DFT results

crystal; space group; functional; volume per atom [Å3/atom]; experimental value
tetragonal LaAgIn5; #123; WC; 25.3; -
monoclinic palladium diarsenide; #15; r2SCAN; 19.9; PdAs2 (Pa-3): volume 17.87 Å³/atom (diffraction)